Computed values

We ran PBE on InGaBN3 (P3m1, No. 156) and found that its hole eff. mass (directional harmonic avg.) is 0.383 m₀. We ran r2SCAN+rVV10 on TaMoSTe3 (P3m1, No. 156) (on the lattice of MoVSTe3) and found that its density of states within about 0.2 eV of the Fermi energy is 0.590 states/eV per atom. When SnTiSi2O8 (Immm, No. 71) is calculated with PBEsol, the density is 5.089 g/cc, the mean NN distance is 1.833 Å, the a-axis length is 5.723 Å, the length of lattice vector b is 6.280 Å, the lattice parameter c is 6.368 Å and the mean distance d_avg of the 6 nearest atoms from the Ti site is 1.953 Å. We ran PBE on MoZrN2 (P-3m1, No. 164) (+1% uniaxial strain along [0001]) and found that its density of states within about 0.2 eV of the Fermi energy is 0.301 states/eV per atom. When Al2CuAg (Cm, No. 8) (-0.8% uniaxial strain along [001]) is calculated with PET-OMat-S (machine-learned potential), the mean atomic volume is 15.2 Å^3/atom. When Sn2NCl (R-3m, No. 166) is calculated with LDA, the ΔE_f is -0.41 eV per atom. When Cu4InGa3O8 (P-3m1) (+2% biaxial strain in the (10-10) plane) is calculated with PBEsol, the lattice parameter c is 23.47 Å, the density is 6.179 g/cc, the mean NN distance is 1.911 Å, the shortest bond length from O to its first coordination sphere is 1.866 Å, the d_max from O to its first coordination shell is 2.050 Å and the perpendicular strain ε_⊥ along the (10-10) normal is -1.751 %. When ordered In0.5Al0.5N (P3m1, No. 156) (at 3 GPa) is calculated with PBE, the a-axis length is 3.314 Å, the lattice parameter c is 5.465 Å, the density is 5.426 g/cc, the mean NN distance is 1.958 Å, the shortest bond length from Al to its first coordination sphere is 1.870 Å and the d_max from Al to its first coordination shell is 1.989 Å. When SnSi6Ge7 (R3m) is calculated with PET-MAD-S 1.6 (machine-learned potential), the shear modulus (VRH average) is 42.53 GPa, the VRH-averaged elastic modulus E is 107.0 GPa, the C11 is 135.1 GPa, the C12 is 45.61 GPa, the C13 is 37.61 GPa and the C33 is 149.3 GPa. When In2AlGaSSe3 (P3m1) is calculated with HSE06@PBE, the calculated electronic band gap is 1.32 eV. We ran MACE-MPA-0 (machine-learned potential) on Nb2VHfN4 (Pmm2, No. 25) (remark: without LO-TO splitting) and found that its top zone-centre optical mode is 574 cm^-1. When InS (P-6m2, No. 187) is calculated with PET-OMat-S+D3(BJ) (machine-learned potential), the mean atomic volume is 26.2 Å^3/atom. When InS (Pnnm) is measured, the volume is 23.29 Å³/atom (diffraction). When ZnPbTe2 (P3m1, No. 156) is calculated with PET-OMat-S+D3(BJ) (machine-learned potential), the mean atomic volume is 35.6 Å^3/atom. We ran PBE+D3(BJ) on Ga6SeS5 (Cm, No. 8) (+3% biaxial strain in the (100) plane) and found that its average in-plane normal stress (+ tensile, − compressive) is 1.807 GPa. When GaScO3 (R32, No. 155) is calculated with PBE, the calculated electronic band gap is 3.96 eV. We ran PBE on zinc-blende InP (+2% biaxial strain in the (001) plane, other dimensions held) and found that its mean NN distance is 2.617 Å, its shortest bond length from P to its first coordination sphere is 2.617 Å and its d_max from P to its first coordination shell is 2.617 Å. When TaSbO5 (Pm) is calculated with MACE-MPA-0+D3(BJ) (machine-learned potential) (remark: doubtful; without LO-TO splitting), the top zone-centre optical mode is 874 cm^-1. We ran LDA on ordered Ga0.75Al0.25Sb (R3m, No. 160) (remark: doubtful: the gap is so narrow that the bands may be inverted) and found that its hole eff. mass (directional harmonic avg.) is 0.048 m₀. When GaAuMg (P-62m, No. 189) is calculated with r2SCAN (remark: doubtful), the density of states within about 0.2 eV of the Fermi energy is 0.253 states/eV per atom. When Ba4HfZrTi2O12 (Amm2) (+2% biaxial strain in the (100) plane) is calculated with PBE (remark: doubtful), the hole eff. mass (directional harmonic avg.) is 1.415 m₀. When orthorhombic Sb2Se3 (-1.5% biaxial strain in the (100) plane) is calculated with HSE06@PBE (remark: doubtful: the k-points may have missed a band edge, or a crossing of bands), the calculated electronic band gap is 1.30 eV. When unstrained Sb2Se3 (orthorhombic, Pnma) is measured, the band gap is 1.2 eV (0 K, approximate). When CoAg3 (P-6m2) (+2% biaxial strain in the (0001) plane, other dimensions held) is calculated with RPBE, the total magnetic moment per atom is 0.47 μ_B/atom. We ran PBE on orthorhombic perovskite SnSrO3 (Pnma, No. 62) (+1% uniaxial strain along [010]) and found that its a-axis length is 5.799 Å, its length of lattice vector b is 8.262 Å, its lattice parameter c is 5.759 Å, its density is 6.122 g/cc, its mean NN distance is 2.181 Å and its shortest bond length from Sr to its first coordination sphere is 2.522 Å. In the lab, SnSrO3 (Pnma) shows a = 5.697, b = 8.052, c = 5.699 Å (diffraction, on the paper's own axes). In the lab, unstrained SnSrO3 (perovskite, Pnma) shows a density of 6.434 g/cm³ (from unit-cell volume). When SnAl3Ni4 (Im-3m, No. 229) is calculated with PET-OMat-S (machine-learned potential), the longitudinal wave speed c_L in a polycrystal is 5.704 km/s, the transverse elastic wave velocity in the polycrystal is 2.886 km/s and the elastic Debye temperature θ_D is 409.8 K. When Rb3La2P3 (R-3m) (on the lattice of Rb3Y2P3) is calculated with PBEsol, the mean NN distance is 3.021 Å and the mean distance d_avg of the 3 nearest atoms from the La site is 2.703 Å. When Ga2CO (R-3m) is calculated with PBEsol (remark: without LO-TO splitting), the top zone-centre optical mode is 579 cm^-1. We ran PBE on AlGa3In2Sb6 (Cm, No. 8) (+1.2% shear strain between [010] and [100]) and found that its mean NN distance is 2.718 Å, its shortest bond length from In to its first coordination sphere is 2.813 Å and its d_max from In to its first coordination shell is 2.845 Å. We ran PET-OMat-S (machine-learned potential) on SnSi2 (C2/m, No. 12) and found that its mean atomic volume is 24.9 Å^3/atom. We ran PBEsol on CdY2Se4 (P3m1, No. 156) and found that its conduction-band effective mass is 0.77 m₀. When BiFe2AlO6 (R3) is calculated with r2SCAN, the conduction-band effective mass is 1.85 m₀. We ran PET-OMat-S (machine-learned potential) on Ta2HfC2Si (P3m1, No. 156) and found that its C44 is 31.04 GPa. We ran GLLB-SC on Ti2PbSrO6 (Pmm2, No. 25) (-1.5% biaxial strain in the (010) plane) and found that its calculated E_g (direct) is 3.640 eV.